DFT results

antiperovskite InSc₃C [Pm3̄m], (2 1 0) surface plane | DFT-r2SCAN | E_surf: 1.99 J/m²
ZnY₅Te₄ [I4/m] | DFT-r2SCAN | bulk modulus: 59 GPa
Pt₃Ba₂ [Cmce] | DFT-r2SCAN | density ρ: 11.31 g/cm³ | decomposition energy ΔEd (compound minus competing phases): -28 meV/atom | crystal binding energy relative to isolated atoms: 5.13 eV/atom | DOS at EF: 0.26 per eV per atom
perovskite dysprosium chromite | r2SCAN+U (remark: 4f levels left out) | theoretical lowest direct bandgap: 3.05 eV | theoretical band gap with SOC: 2.97 eV; vs lab value: band gap 3.28 eV (powder, UV-Vis diffuse reflectance)